{"formula": "KIrSe2", "sg": "R-3m, No. 166", "xc": "HSE06 hybrid DFT", "mean atomic volume [Å³ per atom]": 23}
{"formula": "Pb2AlTaO6", "sg": "Fm-3m, No. 225", "xc": "DFT (PBEsol)", "birefringence n_∥ − n_⊥ relative to the optic axis": 0.000}
{"formula": "AgCu2SbTe4", "sg": "I-42m, No. 121", "case": "(110) biaxial strain, ε = -0.75%", "xc": "r2SCAN meta-GGA", "mean atomic volume [Å³ per atom]": 29}
{"formula": "La3AuS6", "sg": "P-1", "case": "-3.6% biaxial strain in the (001) plane, other dimensions held", "xc": "r2SCAN meta-GGA", "frequency of the lowest Γ-point optical mode (negative values denote imaginary frequencies) [cm⁻¹]": 31.21}
{"formula": "BaPdSe2O6", "sg": "C2/c, No. 15", "measured": "band gap = 2.15 eV (powder, diffuse reflectance absorption edge)", "xc": "WC", "theoretical VBM–CBM gap [eV]": 1.6}
{"formula": "Fr2CuAgTiS4", "sg": "C222, No. 21", "xc": "r2SCAN meta-GGA", "theoretical VBM–CBM gap [eV]": 1.8}
{"formula": "Sc2GaN3", "sg": "Immm, No. 71", "case": "(001) biaxial strain, ε = +1.2%", "xc": "SG4", "theoretical direct gap E_g,dir [eV]": 1.712}
{"formula": "MgAl2SeSTe2", "sg": "P1, No. 1", "xc": "r2SCAN meta-GGA", "remark": "without LO-TO splitting", "ω_max(Γ) [cm⁻¹]": 404}
{"formula": "ZrNi2Hg3", "sg": "P6/mmm, No. 191", "xc": "DFT (PBEsol)", "bulk modulus B [GPa]": 130}
{"formula": "YNbN2", "sg": "P6_3/mmc, No. 194", "case": "biaxially strained by +4.5% in the (0001) plane, cell otherwise fixed", "xc": "r2SCAN meta-GGA", "remark": "without LO-TO splitting", "ω_max(Γ) [cm⁻¹]": 617}
{"formula": "ordered Si0.5Ge0.5", "sg": "Fmmm, No. 69", "case": "(001) biaxial strain, ε = -0.5%", "measured": "Si0.5Ge0.5 (alloy, amorphous): optical gap = 1.43 eV (film, hydrogenated a-Si,Ge:H, about 50 at.% Ge, magnetron sputtered, Tauc plot)", "xc": "AM05", "theoretical VBM–CBM gap [eV]": 0.0}
{"formula": "Pt5Au", "sg": "P4/mmm", "xc": "r2SCAN meta-GGA", "DOS within ~0.2 eV of E_F [states/eV per atom]": 1.366}